Simulation summary

With DFT (r2SCAN), we obtain for Sc3O4 in Fd-3m a ΔE_f of -3.57 eV per atom.
With r²SCAN+rVV10, we obtain for Ag3Sn5Bi2 in I-43m a ΔE_f of 0.20 eV per atom.
Calculations on Fe23O32 in P-4m2 with r²SCAN+U yield a ΔE_f of -1.62 eV per atom.
With r²SCAN+U, we obtain for LiNiO2 in C2/m a ΔE_f of -1.48 eV per atom. In experiments on LiNiO2 (R-3m), the formation enthalpy is -593.2 kJ/mol (powder, 298 K, high-temperature oxide melt drop solution calorimetry).
With DFT (r2SCAN), we obtain for CsSr4YAs4 in P2_1/c a ΔE_f of -1.23 eV per atom.
With r²SCAN+rVV10, we obtain for YCuSe2 in P3m1 a ΔE_f of -1.42 eV per atom.
Calculations on BiSbTe3 in P21/m with r²SCAN+rVV10 yield a ΔE_f of -0.20 eV per atom.
With DFT (r2SCAN), we obtain for D019 WCo3 (ISPIN = 1) a ΔE_f of 0.14 eV per atom.
With DFT (r2SCAN), we obtain for Cs2Mg2Be3F12 in P2_13 a ΔE_f of -3.57 eV per atom.
Calculations on Au4ZrO4 in P1 with DFT (r2SCAN) yield a ΔE_f of -1.24 eV per atom.
With DFT (r2SCAN), we obtain for Mn5AgGe4 in P4/nmm a ΔE_f of -0.02 eV per atom.
Calculations on Ni2CoSe6 in Pbca with DFT (r2SCAN) yield a ΔE_f of -0.32 eV per atom.
Calculations on HfZr2N4 in Pnma with DFT (r2SCAN) yield a ΔE_f of -1.82 eV per atom.
Calculations on Ba3Fe3CrW3O18 in P3 with r²SCAN+U yield a ΔE_f of -2.31 eV per atom.
Calculations on IrP2 in P21/c with r²SCAN+rVV10 yield a ΔE_f of -0.83 eV per atom.
Calculations on Mg2Ta13Sb20 in C2/m (ISPIN = 1) with r²SCAN+rVV10 yield a ΔE_f of -0.15 eV per atom.